DFT results

K2MgF4 (I4/mmm)
functional: DFT-HSE06
calculated band gap: 8.83 eV

PrI2Br (Cmcm)
functional: DFT-HSE06
remark: 4f levels left out
calculated band gap: 3.01 eV

Ba2SnTeS2 (Cm)
functional: DFT-HSE06
calculated band gap: 1.00 eV

CoBr2Cl2 (P-3m1)
functional: DFT-HSE06
calculated band gap: 1.30 eV

rhombohedral potassium niobate
functional: DFT-r2SCAN
calculated band gap: 2.72 eV

CsLiSO4 (cesium lithium sulfate) (F-43m)
functional: DFT-PBEsol
calculated band gap: 5.40 eV

RbClO3 (rubidium chlorate) (P2_13)
functional: DFT-PBE
calculated band gap: 5.55 eV

PtSi2As2 (P2_1)
functional: DD-RSH-CAM with spin-orbit coupling
calculated band gap: 0.78 eV

ZrI2 (zirconium diiodide) (R3m)
functional: r²SCAN+rVV10
calculated band gap: 0.66 eV
measured: ZrI2 (α (β-MoTe2 type), P21/m): band gap 0.1 eV (approximate, electrical)

CsVBr3 (P6_3/mmc)
functional: DFT-HSE06
calculated band gap: 4.12 eV

NaPbF3 (Cmcm)
functional: DFT-HSE06
calculated band gap: 5.16 eV

BaTiS3 (P63mc)
functional: DFT-HSE06
calculated band gap: 0.63 eV
measured: BaTiS3 (hexagonal room-temperature phase, P63cm): band gap 0.3 eV (300 K, scanning tunnelling spectroscopy)

Be2ScAlTe5 (P3m1)
functional: DFT-HSE06
calculated band gap: 0.76 eV

ordered NaBr0.5Cl1.5 (C2/m)
functional: TASK
calculated band gap: 2.96 eV

SrInSn (P6_3/mmc)
functional: DFT-r2SCAN
calculated band gap: 0.00 eV

BaSb2O6 (P-31m), start: r²SCAN
functional: GW (G₀W₀@r²SCAN)
calculated band gap: 5.60 eV

K4PdSn4 (I222)
functional: DFT-r2SCAN
calculated band gap: 0.68 eV

KCaYSe3 (P2_1/m)
functional: DFT-HSE06
calculated band gap: 2.76 eV

MgB2C2 (Pnnm)
functional: DFT-HSE06
calculated band gap: 2.25 eV

Cu2Be3Te4 (P-43m)
functional: DFT-HSE06
calculated band gap: 1.52 eV

Bi2ScGaO6 (R3)
functional: DFT-HSE06
calculated band gap: 4.20 eV

YbOBr (ytterbium oxybromide) (P4/nmm)
functional: DFT-PBE
calculated band gap: 0.00 eV

AgLuAu2F6 (P-1)
functional: DFT-HSE06
calculated band gap: 2.44 eV

Li8CrO6 (P63cm)
functional: DFT-r2SCAN
calculated band gap: 2.20 eV